DFT results

According to optB86b-vdW, monoclinic CuNb3O8 in P21/c has a V/N of 11.6 A^3/atom. In experiments on it, the volume is 11.67 Å³/atom (diffraction).
According to r²SCAN, at 300 K with vibrations, MgCu2-type ZrFe2 has a V/N of 15.1 A^3/atom. Experimentally, ZrFe2 (Fd-3m) has a volume of 14.83 Å³/atom (diffraction).